Task: estimate the r²SCAN result for BaSr2Mg (P4mm, no. 99).
Answer: density of states within about 0.4 eV of the Fermi level 1.121 states/eV per atom, shear modulus (Hill average) 8.87 GPa, Young's modulus (Hill average) 21.85 GPa, elastic constant C11 24.86 GPa, elastic constant C12 5.28 GPa and elastic constant C13 10.81 GPa

Task: estimate the MACE-MPA-0 (machine-learned potential) result for Pd6CuAuIn2 (P-1, no. 2) (2 + 2 superlattice).
Answer: formation energy -0.4 eV/atom

Task: estimate the PBEsol+D3 result for Na4SiGeO6 (Cm, no. 8) (2 + 2 superlattice) (remark: doubtful: it includes the strain energy of another functional's geometry).
Answer: formation energy -2.1 eV/atom

Task: estimate the PET-MAD-S 1.6+D3(BJ) (machine-learned potential) result for CdAs2 (I4122).
Answer: volume 25 Å³/atom

Q: What does r²SCAN give for Pd2AlCu (P4/mmm, no. 123) (1 + 1 superlattice)?
A: The density is 9.273 g/cm³, the mean distance to the nearest neighbour is 2.628 Å, the lattice constant a is 3.972 Å, the lattice constant c is 3.443 Å, the mean distance from Cu to its 8 nearest neighbours is 2.628 Å and the mean distance from Al to its 8 nearest neighbours is 2.628 Å.

Task: estimate the r²SCAN result for Fe2CuCo2NiCd2 (P-4m2, no. 115) (remark: doubtful: it includes the strain energy of another functional's geometry).
Answer: formation energy 0.2 eV/atom

Q: What does r²SCAN give for TlAlPSb (Pmm2)?
A: The volume is 28 Å³/atom.

Task: estimate the LDA result for Ti4CrWAl2Ga2 (P2/m, no. 10) (2 + 2 superlattice).
Answer: density of states within about 0.4 eV of the Fermi level 0.724 states/eV per atom, spin polarisation near the Fermi level -16.00 % and largest spin moment on one atom 2.600 μB

Q: What does PBEsol give for MnRhCoAl (F-43m, no. 216)?
A: The density is 8.253 g/cm³, the mean distance to the nearest neighbour is 2.516 Å, the lattice constant a is 5.811 Å and the mean distance from Al to its 8 nearest neighbours is 2.516 Å.

Task: estimate the EAM (force field) result for Pd2Pt2NiCu3 (P4mm, no. 99) (1 + 1 superlattice).
Answer: bulk modulus 164 GPa

Task: estimate the r²SCAN result for Zr3Ta3AlIr (R3) (1 + 1 superlattice).
Answer: density 11.58 g/cm³, mean distance to the nearest neighbour 2.676 Å, lattice constant a 7.492 Å, lattice constant c 9.162 Å, mean distance from Ir to its 12 nearest neighbours 2.949 Å and mean distance from Al to its 12 nearest neighbours 2.972 Å

Task: estimate the HSE06 result for La2CoPdGe4Si2 (P4mm) (1 + 1 superlattice).
Answer: density of states within about 0.4 eV of the Fermi level 0.282 states/eV per atom

Q: What does SCAN give for sodium metatantalate (NaTaO3) (R3c, no. 161)?
A: The volume is 12 Å³/atom.
Experimentally, NaTaO3 (Pnma) has a volume of 12.54 Å³/atom (diffraction).

Q: What does PBEsol give for BaScN3 (Pm-3m)?
A: The volume is 15 Å³/atom.

Task: estimate the r²SCAN result for AgAuAl2S4 (P3m1, no. 156) (1 + 1 superlattice).
Answer: formation energy -0.8 eV/atom

Q: What does r²SCAN give for NiAs-type baria?
A: The bulk modulus is 75 GPa.
As measured, BaO (halite, Fm-3m) has a bulk modulus of 66.2 GPa (298 K, isothermal, K' fixed at 5.7).